Simulation summary

formula	symmetry	functional	remark	result	observed
Cu(100)/AlGaN2(010) [wurtzite (10-10)] junction	-	r2SCAN+rVV10	this method failed a lab check: work of separation	work of separation per unit area 2.18 J m⁻²	-
Pa-3 RuSe2(100) on I4/mmm Ba2SnO4(001)	-	r2SCAN+rVV10 with HSE06 band edges	-	VBO (RuSe2 − Ba2SnO4) -0.105 eV; CBO (RuSe2 − Ba2SnO4) -3.30 eV	-
RbTbSe2(10-14)/rhombohedral Al2O3(0001) junction	-	r2SCAN+rVV10	-	work of separation per unit area 1.16 J m⁻²; minimum atom–atom distance between film and substrate 2.40 angstrom; interface dipole barrier -0.221 eV	-
Fm-3m Ag(111) on Cmce BaB2Se6(001)	-	r2SCAN+rVV10 with HSE06 band edges	this method failed a lab check: a barrier's change between two metals on one substrate	φBn 1.21 eV; φBp 1.39 eV	-
Ca3PN(100)/BaZrO3(100) junction	-	r2SCAN+rVV10	-	work of separation per unit area 1.87 J m⁻²; minimum atom–atom distance between film and substrate 1.92 angstrom; interface dipole barrier 0.00967 eV	-
monoclinic MoO2(010)/Ca(100) junction	-	r2SCAN+rVV10	-	work of separation per unit area 2.37 J m⁻²; minimum atom–atom distance between film and substrate 2.13 angstrom; contact potential difference 3.39 eV	-
I-42d ZnGeP2(110) on F-43m GaSb(110)	-	r2SCAN+rVV10 with HSE06 band edges	-	VBO (ZnGeP2 − GaSb) -0.607 eV; CBO (ZnGeP2 − GaSb) 0.647 eV	-
tetradymite-type Bi2TeSe2	-	r2SCAN+D4	-	volume 31.2 Å³ per atom	volume 29.43 Å³/atom (diffraction)
LaH2(110)/AlAs(110) junction	-	r2SCAN+rVV10	this method failed a lab check: work of separation	work of separation per unit area 1.74 J m⁻²	-
Sc3SbTe2	#71	r2SCAN+rVV10	-	bulk modulus B 69 GPa	-
YMg(110)/YH2(111) junction, lattice match 2	-	r2SCAN+rVV10	-	work of separation per unit area 1.44 J m⁻²; minimum atom–atom distance between film and substrate 2.25 angstrom; contact potential difference 0.886 eV	-
AlGaAs2(100) [zincblende (110)]/Au2O3(110) junction	-	r2SCAN+rVV10	-	minimum atom–atom distance between film and substrate 1.71 angstrom	-